Calculated properties

With PBE+SOC, we obtain for HfNbCN (P4/mmm, #123) a N(E) within ~0.2 eV of EF of 0.355 states/eV per atom and an average band velocity magnitude at EF of 7.926 10⁵ m/s.
With GGA-PBEsol, we obtain for zinc-blende aluminum arsenide (ε_[111] = -1%, uniaxial) a volume of 22.7 A^3/atom. As measured, unstrained AlAs (F-43m) has a volume of 22.67 Å³/atom (diffraction).
With GGA-PBEsol, we obtain for rock-salt BaTe (Fm-3m) a Hill-averaged shear modulus GH of 17.80 GPa, a Young's modulus (Voigt–Reuss–Hill average) of 45.08 GPa, an elastic tensor component C11 of 78.33 GPa, an elastic tensor component C12 of 8.99 GPa and an elastic tensor component C44 of 11.00 GPa.
Calculations on α-potassium bifluoride (at a pressure of 8 GPa) with HSE06@PBE yield a computed band gap of 10.25 eV.
Calculations on Cu2CaSi2 (I4/mmm, #139) with GGA-PBEsol yield a bulk modulus B0 of 102 GPa. In experiments on it, the bulk modulus is 93 GPa.
Calculations on Cu (Fm-3m) with r²SCAN yield a N(E) within ~0.2 eV of EF of 0.286 states/eV per atom, an average band velocity magnitude at EF of 11.39 10⁵ m/s, a direction-averaged Drude plasma frequency of 9.249 eV and a bulk resistivity × MFP, directional mean of 6.585 10⁻¹⁶ Ω m². In experiments on it, the plasma energy is 9.3 eV (optical constants).
With Stillinger-Weber (force field), we obtain for HgTe (F-43m) (at 4 GPa) a volume of 31.0 A^3/atom. In the lab, HgTe (F-43m) at ambient pressure shows a volume of 33.85 Å³/atom (diffraction).
With HSE06@PBE, we obtain for sodium hexafluoroantimonate (Fm-3m, #225) (ε_[111] = +1.5%, uniaxial) a computed minimum direct energy gap of 7.703 eV.
With r²SCAN, we obtain for Pt5La (P6/mmm, #191) a computed band gap of 0.00 eV. Measurements on it find a band gap of 0 eV (CaCu5 type, a metal, no gap).
With PET-OMAD-S (machine-learned potential), we obtain for rutile SnO2 (P42/mnm) (at 6 GPa) a lowest zone-centre optic mode frequency (negative when imaginary) of -30.31 cm-1.
With revPBE, we obtain for Ru2Nb4CN (P-3m1, #164) a N(E) within ~0.2 eV of EF of 0.670 states/eV per atom.
With GGA-PBEsol, we obtain for Al2CuTi (R3m, #160) a crystallographic density Dx of 4.622 g cm⁻³, a mean NN distance of 2.661 Å, a unit-cell parameter a of 2.781 Å, a lattice parameter c of 26.61 Å and a ⟨d⟩ from the Ti site to its 12 NNs of 2.772 Å.
Calculations on AlBAs2 (P-4m2, #115) (ε_[100] = -0.5%, uniaxial) with PBE+D3(BJ) yield an energy difference ΔE with respect to the unstrained lattice of 0.240 meV/atom and a uniaxial tensile stress (negative in compression) of -0.846 GPa.
With GW (G0W0 from PBE), we obtain for rock-salt SrS (Fm-3m) (+0.5% uniaxial strain along [001]) a computed band gap of 3.88 eV. Experimentally, unstrained SrS (rock salt, Fm-3m) has a band gap of 4.3 eV (indirect).
With GGA-PBEsol, we obtain for L12 SnNi3 a unit-cell parameter a of 3.678 Å, a crystallographic density Dx of 9.842 g cm⁻³ and a mean NN distance of 2.600 Å. In the lab, it shows a = 3.735 Å (diffraction).
Calculations on wurtzite beryllium oxide ((0001) in-plane biaxial strain of -1.5%) with GGA-PBEsol yield a Hill-averaged shear modulus GH of 159.0 GPa, a Young's modulus (Voigt–Reuss–Hill average) of 390.6 GPa, an elastic tensor component C11 of 478.8 GPa, an elastic tensor component C12 of 153.0 GPa and an elastic tensor component C13 of 96.29 GPa. Measurements on unstrained BeO (P63mc) find a shear modulus of 162 GPa and a Young's modulus of 386 GPa (powder, 273 K, resonant vibration data from the literature). Measurements on unstrained BeO (bromellite, P63mc) find a C13 of 88 GPa. Measurements on unstrained BeO (wurtzite, P63mc) find a C11 of 460.6 GPa (single crystal, 298 K, adiabatic) and a C12 of 126.5 GPa (single crystal, 298 K, adiabatic).
With GGA-PBEsol, we obtain for GaBPSb (P3m1) (remark: doubtful) a mean high-frequency relative permittivity of 11.45 and a static refractive index n(0) averaged over directions of 3.383.
Calculations on 3C-SiC (F-43m) (-0.5% biaxial strain in the (001) plane) with PBE+D3(BJ) yield an average electron effective mass of 0.29 m_e. Measurements on unstrained SiC (zincblende, F-43m) find an electron mass of 0.31 m_e.
Calculations on zirconia (P4_2/nmc, #137) ((001) in-plane biaxial strain of +3%) with HSE06@PBE yield a computed minimum direct energy gap of 5.550 eV. Experiment gives ZrO2 (tetragonal, P42/nmc) a smallest direct gap of 5.87 eV (film, nanostructure, 5 nm layers in Al2O3 nanolaminate, Al2O3 absorption subtracted, optical transmission and reflection).
Calculations on InAuPdAg (P3m1) with GGA-PBEsol yield an elastic tensor component C44 of 39.18 GPa, a direction-averaged Drude plasma frequency of 6.233 eV, a bare in-plane plasma frequency ωp,ab of 6.335 eV, a Drude plasma frequency for light polarized along c of 6.022 eV, a bulk resistivity × MFP, directional mean of 12.83 10⁻¹⁶ Ω m² and a basal-plane resistivity scaling figure of merit (ρ0λ) of 12.74 10⁻¹⁶ Ω m².
With PET-OMAD-S (machine-learned potential), we obtain for InBP2 (R3m, #160) (remark: without LO-TO splitting) a highest Γ-point phonon frequency of 707 cm-1.
Calculations on niobium carbide (P6_3/mmc, #194) with GGA-PBEsol yield a crystallographic density Dx of 7.928 g cm⁻³, a mean NN distance of 2.224 Å, a unit-cell parameter a of 3.094 Å, a lattice parameter c of 5.301 Å and a ⟨d⟩ from the C site to its 6 NNs of 2.224 Å. Measurements on NbC (Fm-3m) find a density of 7.78 g/cm³ (theoretical density).
With GGA-PBEsol, we obtain for titanium monosulfide (P-6m2, #187) a volume of 14.3 A^3/atom. When TiS (R-3m) is measured, the volume is 14.86 Å³/atom (diffraction).
Calculations on NaNS3 (R-3c, #167) with r²SCAN yield a N(E) within ~0.2 eV of EF of 0.095 states/eV per atom.
Calculations on W2Nb (I4/mmm, #139) with DFT-LDA yield a formation energy of -0.06 eV/atom.
With PET-OMAD-S (machine-learned potential), we obtain for K4HI3 (Pm-3m) a bulk modulus B0 of 13 GPa.
With SevenNet-l3i5 (machine-learned potential), we obtain for ZnMgSe2 (R-3m, #166) a volume of 20.2 A^3/atom.
Calculations on magnesium germanium nitride (P3m1, #156) ((0001) in-plane biaxial strain of -3%) with r²SCAN (remark: doubtful) yield a reciprocal of the direction-averaged inverse hole effective mass of 0.747 m_e.
Calculations on HfNbC2 (P4/nmm) (2 + 2 superlattice) with PET-OMAD-S (machine-learned potential) yield a Hill-averaged shear modulus GH of 161.6 GPa, a Young's modulus (Voigt–Reuss–Hill average) of 399.6 GPa, a ν (Hill average) of 0.236, a polycrystalline longitudinal sound velocity of 6.652 km s⁻¹, a S-wave velocity of the polycrystalline material of 3.909 km s⁻¹ and an elastic Debye temperature θD of 570.0 K.
With PET-OMAD-S (machine-learned potential), we obtain for TaSi3C4 (P3m1, #156) a formation energy of -0.08 eV/atom.
With GGA-PBEsol, we obtain for Cu2AgRh (P3m1, #156) an elastic Debye temperature θD of 339.4 K.
Calculations on wurtzite indium nitride ((0001) in-plane biaxial strain of -0.8%) with GGA-PBEsol yield a Hill-averaged shear modulus GH of 53.46 GPa, a Young's modulus (Voigt–Reuss–Hill average) of 142.4 GPa, an elastic tensor component C11 of 218.6 GPa, an elastic tensor component C12 of 112.5 GPa, an elastic tensor component C13 of 92.30 GPa and an elastic tensor component C33 of 237.6 GPa. Measurements on InN (P63mc) find a C11 of 225 GPa (film, grazing-incidence inelastic x-ray scattering), a C13 of 108 GPa (film, grazing-incidence inelastic x-ray scattering) and a C33 of 265 GPa (film, grazing-incidence inelastic x-ray scattering). Measurements on unstrained InN (P63mc) find a C12 of 104 GPa (298 K).